Simulation summary

Compound & Symmetry & System & Functional & Isotropic aggregate VP [km/s] & Speed of sound (shear waves, polycrystal) [km/s] & Elastic Debye temperature θD [K] & measured \\
\hline
cubic intermetallic SnIn₂ & Fm-3m & - & GGA-PBEsol & 2.812 & 1.106 & 120.2 & - \\
B3 beryllium monosulfide & - & +1% [110] uniaxial strain & GGA-PBEsol & 8.742 & 5.239 & 712.2 & - \\
cubic lithium mercury arsenide (LiHgAs) & F-43m & - & GGA-PBEsol & 3.403 & 1.860 & 224.9 & - \\
TlI & Fm-3m & - & PET-OMAD-S (machine-learned potential) & 1.907 & 0.949 & 92.26 & TlI (Cmcm): Debye temperature 103 K (polycrystal, calorimetric, specific heat at 1.7-20 K) \\